PBEsol gives In2BAsSb2 (I-4m2) a density of states within about 0.2 eV of the Fermi level of 0.120 states/eV per atom, a shear modulus (Hill average) of 25.79 GPa, a Young's modulus (Hill average) of 67.65 GPa, an elastic constant C11 of 87.85 GPa, an elastic constant C12 of 42.06 GPa and an elastic constant C13 of 45.42 GPa.
r²SCAN gives BaMg2P2 (P-3m1) a formation energy of -1.13 eV per atom.
LDA gives HfZrSi2O8 (I-4m2) a volume of 10.6 Å³ per atom.
revTPSS gives rock-salt TaC (Fm-3m) (at 6 GPa) a volume of 10.9 Å³ per atom. Measurements on TaC (Fm-3m) at ambient pressure find a volume of 11.04 Å³/atom (diffraction).